Computed values

formula & space group & case & method & remark & result & observed \\
\hline
Sr$_2$PbO$_4$ (strontium orthoplumbate) & P2$_1$/m & - & MS-B86bl & - & theoretical band gap 1.9 eV & Sr2PbO4 (Pbam): optical gap 1.75 eV (roughly, at room temperature, by diffuse reflectance, on a powder) \\
Ag2BiAsO6 & C2 & +1.2% uniaxial strain along [100] & HSE & - & energy relative to the unstrained cell 0.960 meV/atom; uniaxial stress, positive in tension 1.873 GPa & - \\
SiGeO$_4$ & P1 & under 6 GPa & DD-PBE0+SOC & - & theoretical smallest direct gap 8.591 eV & - \\
TaTiBa$_2$O$_6$ & Fm$\bar{3}$m & - & r²SCAN & without LO-TO splitting & highest zone-center phonon frequency 736 cm⁻¹ & - \\